First-principles data

gallium(III) oxide (space group P3121) | PET-OMAD-S (machine-learned potential) | volume per atom 13.3 Å³ per atom [observed: Ga2O3 (C2/m): volume = 10.44 Å³/atom (273 K, diffraction)]
yttrium sesquiselenide (space group Pnma), -1% biaxial strain in the (001) plane | rev-vdW-DF2 | hole effective mass m_h* harmonically averaged over directions 0.460 m_0 | strain energy per atom 1.963 meV/atom | mean in-plane normal stress in the tension-positive convention -1.280 GPa